{"formula": "InAlO3", "sg": "R3c", "case": "(11-20) surface, 7.7 Å film", "xc": "revPBE+D3(BJ)", "calculated band gap [eV]": 2.0}
{"formula": "diniobium pentoxide", "sg": "Cm", "xc": "DFT-PBEsol", "calculated band gap [eV]": 2.6, "lab value": "Nb2O5 (phase not stated): band gap 3.4 eV (approximate)"}
{"formula": "cubic indium mononitride", "case": "(110) surface plane, 7.1 Å thick layer", "xc": "PBE+D3(BJ)", "calculated band gap [eV]": 0.7, "lab value": "bulk InN (zincblende, F-43m): band gap 0.61 eV (direct)"}
{"formula": "AgTcO4", "sg": "I41/a", "case": "(001) surface, 11.1 Å film", "xc": "rSCAN", "calculated band gap [eV]": 1.2}
{"formula": "thortveitite-type Mg2As2O7", "sg": "C2/m", "case": "(110) surface, 5.2 Å film", "xc": "DFT-PBE", "calculated band gap [eV]": 3.3}
{"formula": "AuGaO3", "sg": "Cc", "case": "(010) surface plane, 12.5 Å thick layer", "xc": "DFT-PBEsol", "calculated band gap [eV]": 1.4}
{"formula": "YScN2", "sg": "P4/nmm", "case": "(100) surface plane, 6.7 Å thick layer", "xc": "hybrid DFT (HSE06)", "calculated band gap [eV]": 1.8}
{"formula": "zinc-blende AlP", "sg": "F-43m", "case": "(110) surface, 9.7 Å film", "xc": "hybrid DFT (HSE06)", "calculated band gap [eV]": 1.7, "lab value": "bulk AlP (F-43m): band gap 2.45 eV (300 K, indirect absorption edge)"}
{"formula": "IrCoNiSi6", "sg": "Imm2", "case": "(100) surface plane, 3.8 Å thick layer", "xc": "DFT-PBEsol", "calculated band gap [eV]": 0.0}
{"formula": "As2SSe2", "sg": "Cm", "xc": "HSE06@PBE", "calculated band gap [eV]": 1.2, "lab value": "As2SSe2 (amorphous): optical gap 1.94 eV"}
{"formula": "AgBi2S3Br", "sg": "P21/m", "case": "(010) surface, 8.0 Å film", "xc": "HSE06@PBE", "calculated band gap [eV]": 1.8}
{"formula": "In2Ga2AlP5", "sg": "Imm2", "case": "(010) surface, 6.0 Å film", "xc": "DFT-PBEsol", "calculated band gap [eV]": 0.2}
{"formula": "Bi4Sb4Te5Se7", "sg": "P2/m", "xc": "DFT (LDA)", "calculated band gap [eV]": 0.0}
{"formula": "Ba4Ge2Se4TeS3", "sg": "Pm", "xc": "RPBE", "calculated band gap [eV]": 1.6}
{"formula": "zinc-blende InP", "sg": "F-43m", "case": "(110) surface, 8.3 Å film", "xc": "HSE06@PBE", "calculated band gap [eV]": 2.0, "lab value": "bulk InP (F-43m): band gap 1.3 eV (300 K)"}
{"formula": "YAlIn2N4", "sg": "R-3m", "xc": "hybrid DFT (HSE06)", "calculated band gap [eV]": 2.7}
{"formula": "CuPt-ordered GaAlAs2", "sg": "R3m", "case": "(11-20) surface, 4.0 Å film", "xc": "HSE06@PBE", "calculated band gap [eV]": 2.4}
{"formula": "Ga2SeS", "sg": "Pmn21", "case": "(110) surface plane, 10.4 Å thick layer", "xc": "PBE0@PBE", "calculated band gap [eV]": 2.9}
{"formula": "In3Al3SbP2As3", "sg": "P31m", "case": "(10-10) surface plane, 18.6 Å thick layer", "xc": "HSE06@PBE", "calculated band gap [eV]": 1.6}
{"formula": "Ba2SrTi3O9", "sg": "P3m1", "xc": "r²SCANh", "calculated band gap [eV]": 3.6}
{"formula": "Re3S4Cl", "sg": "P-1", "xc": "HSE06@PBE", "calculated band gap [eV]": 1.9}
{"formula": "Hf2TiS6", "sg": "C2/m", "case": "sheet, 1 layer", "xc": "WC", "calculated band gap [eV]": 0.5}
{"formula": "Hf2SnSiO8", "sg": "P-1", "xc": "DFT-PBEsol", "calculated band gap [eV]": 2.9}
{"formula": "LiAg", "sg": "R-3m", "case": "(10-10) surface plane, 4.2 Å thick layer", "xc": "DFT-PBEsol", "calculated band gap [eV]": 0.0}
{"formula": "wurtzite zinc telluride", "case": "(10-10) surface plane, 15.1 Å thick layer", "xc": "DFT-PBE", "calculated band gap [eV]": 1.5, "lab value": "ZnTe (P63mc): band gap 2.3 eV (nanostructure, micro-photoluminescence of single nanowires at room temperature)"}
{"formula": "InAlPSb", "sg": "R3m", "case": "(11-20) surface plane, 10.8 Å thick layer", "xc": "HSE06@PBE", "calculated band gap [eV]": 1.4}
{"formula": "TiIrBr6", "sg": "C2", "case": "freestanding sheet, 1 layer thick", "xc": "hybrid DFT (HSE06)", "calculated band gap [eV]": 2.5}
{"formula": "Sb4Te5Se", "sg": "Cm", "case": "(010) surface plane, 8.5 Å thick layer", "xc": "DFT (LDA)", "calculated band gap [eV]": 0.7}
{"formula": "Ni3Sn", "sg": "P63/mmc", "case": "(0001) surface plane, 6.3 Å thick layer", "xc": "DFT-PBE", "calculated band gap [eV]": 0.0, "lab value": "bulk Ni3Sn (P63/mmc): band gap 0 eV (a metal, no gap)"}
{"formula": "AuIn", "sg": "P4/mmm", "xc": "revPBE", "calculated band gap [eV]": 0.0, "lab value": "AuIn (phase not stated): band gap 0 eV (a metal, no gap)"}
{"formula": "AlN", "sg": "Fm-3m", "case": "(110) surface, 22.9 Å film", "xc": "PBE0@PBE", "calculated band gap [eV]": 3.2, "lab value": "bulk AlN (hexagonal): band gap 6.2 eV (300 K, direct)"}
{"formula": "CsKBr2", "case": "(11-20) film, about 7 Å thick, with Tl for the outermost Cs", "xc": "PBE0@PBE", "calculated band gap [eV]": 5.1}